Simulation summary

Crystal	Space group	System	Theory	Calculated smallest direct gap [eV]	experimental value
La2YLuO6	#156	+1% uniaxial strain along [0001], other dimensions held	HSE06@PBE	6.037	-
LiBiHf2O6	#121	-	PBE	2.308	-
Sn2HfTiO6	Pmm2	-	PBEsol	1.590	-
rutile stannic oxide	#136	-	HSE06	2.374	band gap = 3.6 eV (n-type)
MgCd2Zn5Te8	P3m1	-	HSE06@PBE	1.626	-
hexagonal LaBr3	P63/m	-1.2% biaxial strain in the (0001) plane	HSE06	4.635	unstrained LaBr3 (P63/m): band gap = 5.9 eV
Sc2MgCdAl2O8	Pm	on the lattice of Sc2MgCdGa2O8	HSE03	4.363	-
zircon (ZrSiO4)	-	+1.5% biaxial strain in the (001) plane, other dimensions held	HSE06@PBE	6.980	-